DFT results

When SnGeSi18 in Cm is calculated with DFT-r2SCAN, the reciprocal of the direction-averaged inverse hole effective mass is 0.237 m₀ and the alloy formation enthalpy from the Cm parent compounds GeSi9 and SnSi9 is 0.586 meV atom⁻¹. We ran DFT (LDA) on a neutral O vacancy (next to 6 Sr) in Sr2CaO3 in P-3m1, #164 (biaxially strained by -2.4% in the (0001) plane ({111} in cubic notation), cell of 24 atoms, elemental reference states) (remark: doubtful: it includes the strain energy of another functional's geometry) and found that its formation energy is 7.1 eV. When a Sn dopant on a Pb site in ScPb2TaO6 in Pmm2, #25 (1 out of 8) is calculated with DFT-PBEsol, the substitution energy is 0.1 eV. When a (110)-oriented surface of diamond (C) (hydrogen-terminated film, 7.5 Å thick) is calculated with DFT-PBE, the theoretical electronic band gap is 2.1 eV. In the lab, bulk C (diamond, Fd-3m) shows a band gap of 5.4 eV (300 K). We ran DFT-PBE on a (110)-oriented surface of chalcopyrite CuBS2 (5.3 Å thick layer) and found that its surface energy σ is 0.2 J/m2. We ran DFT-PBE on a Si dopant on a Sb site in GeSb2Te4 in R-3m, #166 (1 out of 8) (remark: doubtful: it includes the strain energy of another functional's geometry) and found that its substitution energy is 0.5 eV. We ran DFT-PBE on a (101)-oriented surface of Ti2Ag in I4/mmm, #139 (11.4 Å thick layer) and found that its surface energy σ is 1.8 J/m2. When S substituting for Se (3-fold site) in Mo6TlSe8 in R-3 (1 in 16) is calculated with DFT-PBEsol, the density of states within about 0.4 eV of the Fermi energy is 0.530 states/eV per atom. When an In dopant on a Cd site in D019 Mg0.25Cd0.75 in P6_3/mmc, #194 (1 out of 18) is calculated with DFT-PBE, the substitution energy is 0.2 eV. When LaB6 in Pm-3m, #221 is calculated with DFT-r2SCAN, the lattice parameter along the a axis is 4.152 Å. Experiment gives LaB6 (Pm-3m) a = 4.156 Å (cubic hexaboride, 300 K, neutron powder diffraction). When a (11-20)-oriented surface of ordered Ga0.5Al0.5P in P3m1, #156 (5.8 Å thick layer) is calculated with PET-MAD-S 1.6 (machine-learned potential), the surface energy σ is 0.9 J/m2. When a (100)-oriented surface of IrPdSi2 in Pmn2_1, #31 (3.5 Å thick layer) is calculated with DFT (LDA), the density of states within about 0.4 eV of the Fermi energy is 0.580 states/eV per atom. When a neutral Pd-on-Cd antisite in Pd5CdAs in P4/mmm, #123 (relative to the pure elements, supercell of 28 atoms) is calculated with DFT-r2SCAN, the formation energy is 1.4 eV. When IrRuO4 in Cmmm, #65 is calculated with optB88-vdW, the ΔHf is -1.3 eV per atom. We ran DFT-r2SCAN on a (111) film of AuIn2 (about 11 Å thick) and found that its density of states within about 0.2 eV of the Fermi energy is 0.419 states/eV per atom. When the (11-20) surface of Al2NP in R3m (5.2 Å film) is calculated with DFT-PBE, the surface energy σ is 0.8 J/m2.